First-principles data

ordered MoS₀.₅Se₁.₅ in P3̄m1 (P3̄m1 ordering, 20% unlike pairs) was studied in PBE+D3(BJ), where its formation energy equals -0.8 eV/atom.
Within PBE, Ti₃NbO₈ in C2/m is found to have a volume of 11 Å³/atom.
A sheet of GeBi₂Te₄ (-1% uniaxial strain along the shortest lattice vector) was studied in GLLB-SC (remark: doubtful), where its hole mass (harmonic mean over directions) equals 0.467 m_e.
silver(I) nitrate (AgNO₃) in R3m was studied in GW (G0W0 from PBE), where its calculated band gap equals 4.2 eV.
10H-silicon carbide in P3m1 (ε_[0001] = -3.6%, uniaxial) was studied in optB88-vdW, where its calculated smallest direct gap equals 3.246 eV. In the lab, unstrained SiC (3C, F-43m) shows a smallest direct gap of 6.0 eV (298 K).
Within PBEsol, NiVF in R3m (under biaxial strain of -1.5% in the (0001) plane) is found to have a density of states within about 0.2 eV of the Fermi level of 0.863 states/eV per atom, a mean Fermi velocity of 2.907 10⁵ m/s, an energy relative to the unstrained cell of 4.807 meV/atom and a mean in-plane stress, positive in tension of -5.649 GPa.
MnCd₂Te₃ in Cm (ε_[010] = +3%, uniaxial) was studied in LDA, where its net magnetic moment equals 0.0 μB/atom.
Within r2SCAN, antiperovskite PbSr₃O is found to have a formation energy of -1.7 eV/atom.
Within PBE, Zn₂CdMg₃S₆ in P3m1 is found to have a mean electron effective mass of 0.20 m_e.
Within PBE, ordered Sn₀.₅Ge₀.₂₅Si₀.₂₅ in R3m (ε_biax = +3.6% in the (0001) plane, all other strains zero) is found to have an energy relative to the unstrained cell of 26.00 meV/atom and a mean in-plane stress, positive in tension of 3.656 GPa.
silver orthoborate (Ag₃BO₃) in R32 (ε_[0001] = -1.2%, uniaxial) was studied in PBEsol (remark: doubtful: the average over energy may be far from the value at the Fermi level itself, and can even change the other way), where its density of states within about 0.2 eV of the Fermi level equals 0.235 states/eV per atom.
Within HSE06@PBE, GeSiAs₂O in Cc (remark: doubtful: the step to a band edge, which was taken from another method's bands, may not hold here) is found to have a calculated smallest direct gap of 1.579 eV.
ordered Ba₀.₅Sr₀.₅O in R3̄m (lattice fixed to that of BaHgO₂) was studied in PBEsol, where its elastic constant C44 equals -64.81 GPa.
Within PBEsol, FeB4 in Pnnm (+3% biaxial strain in the (010) plane) is found to have a density of states within about 0.2 eV of the Fermi level of 0.317 states/eV per atom, an energy relative to the unstrained cell of 21.14 meV/atom and a mean in-plane stress, positive in tension of 15.45 GPa.
ordered Ga₀.₇₅Al₀.₂₅Te₀.₁₂₅Se₀.₈₇₅ in P3m1 (under 2 GPa pressure) was studied in r2SCAN, where its calculated smallest direct gap equals 1.190 eV.
Within PBE+D3(BJ), CuC2N2S2 in P-1 (+2% biaxial strain in the (010) plane) is found to have a volume of 17 Å³/atom. When unstrained CuC2N2S2 (P-1) is measured, the volume is 17.25 Å³/atom (300 K, diffraction).
Within GFN1-xTB (tight binding), ordered Sn₀.₂₅Si₀.₇₅C in P3m1 (ε_biax = +3% in the (0001) plane, all other strains zero) is found to have an energy relative to the unstrained cell of 32.00 meV/atom and a mean in-plane stress, positive in tension of 13.55 GPa.
ordered AlP₀.₂₅As₀.₅Sb₀.₂₅ in Amm2 was studied in SevenNet-l3i5+D3(BJ) (machine-learned potential), where its bulk modulus equals 64 GPa.
Within PBE+D3(BJ), zinc(II) selenide (ZnSe) in P4/nmm (under biaxial strain of +3% in the (001) plane) (remark: without LO-TO splitting) is found to have a highest zone-center phonon frequency of 225 cm-1. As measured, unstrained ZnSe (zinc blende, F-43m) has a highest zone-centre phonon of 205 cm⁻¹ (powder, 300 K, Raman scattering).
Within r2SCAN, fluorite-type strontium chloride is found to have an energy relative to the Pnnm structure of -48.92 meV/atom.
CaF2-type nickel disilicide (ε_[110] = -1%, uniaxial) was studied in PBEsol, where its volume equals 13 Å³/atom. Measurements on unstrained NiSi2 (Fm-3m) find a volume of 13.17 Å³/atom (diffraction).
Within LDA, Sc₂O₂Se in I4/mmm is found to have a hole mass (harmonic mean over directions) of 0.478 m_e, a shear modulus (Hill average) of 41.69 GPa, a Young's modulus (Hill average) of 111.7 GPa, an elastic constant C11 of 261.9 GPa and an elastic constant C12 of 69.47 GPa.
Y2ScGaAlN5 in Cm (-0.75% uniaxial strain along [100]) was studied in vdW-DF-C09, where its calculated band gap equals 0.8 eV.
Ga3Al4As7 in R3m (R3m order with 43% unlike pairs) was studied in WC (remark: doubtful: it includes the strain energy of another functional's geometry), where its energy relative to the R3m order with 29% unlike pairs equals 0.915 meV/atom.
ordered GaTe₀.₅Se₀.₅ in R3m was studied in PBEsol+D3(BJ), where its lowest optical phonon at the zone centre (negative if imaginary) equals 47.76 cm⁻¹.
A sheet of SnSe2 was studied in HSE06, where its calculated smallest direct gap equals 1.889 eV.
Within GFN1-xTB (tight binding), niobium metal (Nb) in Im3̄m is found to have a shear modulus (Hill average) of 35.86 GPa, a Young's modulus (Hill average) of 95.97 GPa, an elastic constant C11 of 140.7 GPa, an elastic constant C12 of 77.88 GPa, an elastic constant C44 of 39.16 GPa and a Poisson's ratio (Hill average) of 0.338. In the lab, it shows a shear modulus of 38 GPa (annealed), a Young's modulus of 103 GPa, a C11 of 245 GPa (bcc), a C12 of 134 GPa, a C44 of 28.2 GPa (bcc, single crystal, 298 K) and a Poisson's ratio of 0.397 (bcc, 298 K).
B20 cobalt monosilicide (lattice fixed to that of CoGe) was studied in SevenNet-0 (machine-learned potential), where its bulk modulus equals 49 GPa. Experimentally, unstrained CoSi (P213) has a bulk modulus of 207 GPa.
Within GW (G0W0 from PBE), ZnCd₂SeTe₂ in P3m1 (under biaxial strain of +1.5% in the (0001) plane) is found to have a calculated smallest direct gap of 1.039 eV.
Within r2SCAN, cementite-type Pd₃P (ε_[010] = -0.8%, uniaxial) is found to have a calculated band gap of 0.0 eV. In experiments on unstrained Pd3P (Fe3C type, oP16, Pnma), the band gap is 0 eV (a metal, no gap).
HgCaAs in P6₃/mmc was studied in PBEsol, where its density equals 7.445 g/cm³, its mean distance to the nearest neighbour equals 2.935 Å, its lattice constant a equals 4.782 Å, its lattice constant c equals 7.109 Å and its mean distance from the Hg site to its 3 nearest neighbours equals 2.761 Å.
Within r2SCAN, Sn₂Cu₃Ni₃ in Pm is found to have a density of states within about 0.2 eV of the Fermi level of 0.453 states/eV per atom.